Computed values

Q: What does r2SCAN give for CsTlPb2Cl6 (R3, rhombohedral)?
A: The volume per atom is 35.0 Å^3/atom.

Q: What does PET-OMat-S (machine-learned potential) give for TiPdGe (P-62m, hexagonal)?
A: The volume per atom is 15.9 Å^3/atom.
In the lab, TiPdGe (P-62m) shows a volume of 15.52 Å³/atom (293 K, diffraction).

Q: What does HSEsol give for SrCuAsF (P4/nmm, tetragonal)?
A: The volume per atom is 17.6 Å^3/atom.

Task: estimate the HSE06+D3 result for Lu2Sc2S4Br3Cl (Fmm2).
Answer: volume per atom 27.2 Å^3/atom

Task: estimate the r2SCAN result for Hf2ZrGeO8 (I-42m, tetragonal).
Answer: volume per atom 10.9 Å^3/atom

Task: estimate the r2SCAN result for Pb3SnSe2S2 (C2/m, monoclinic).
Answer: volume per atom 27.5 Å^3/atom

Task: estimate the HSEsol result for TaP2 (P6/mmm, hexagonal).
Answer: volume per atom 14.1 Å^3/atom

Q: What does r2SCAN+SOC give for ordered Ba0.25Sr0.5Ca0.25Te (P2/m, monoclinic) (biaxially strained by +1% in the (100) plane)?
A: The volume per atom is 38.5 Å^3/atom.

Q: What does r2SCAN+D3(BJ)-ATM give for Ca2ThS4 (Cmmm, orthorhombic)?
A: The volume per atom is 27.0 Å^3/atom.

Q: What does PBEsol give for CaAgMgSi2 (I-4m2, tetragonal)?
A: The volume per atom is 19.4 Å^3/atom.

Task: estimate the PBEsol result for Ta2HfW5 (P-4m2, tetragonal).
Answer: volume per atom 16.5 Å^3/atom

Task: estimate the HSEsol result for BaIrRhB2 (F222, orthorhombic).
Answer: volume per atom 17.1 Å^3/atom

Task: estimate the rVV10 result for ordered SnSSe0.5Te0.5 (P3m1, trigonal).
Answer: volume per atom 26.7 Å^3/atom

Task: estimate the LDA result for Ge2TiF8 (C2/m, monoclinic) (remark: doubtful: it relaxed to a cell whose proportions differ from the given one's by over 8%).
Answer: volume per atom 13.1 Å^3/atom

Task: estimate the r2SCAN+D3(BJ)-ATM result for SbSeO (I4/mmm, tetragonal).
Answer: volume per atom 19.0 Å^3/atom

Task: estimate the SOGGA result for ordered MgPbS1.5Se0.5 (R3m, rhombohedral).
Answer: volume per atom 28.2 Å^3/atom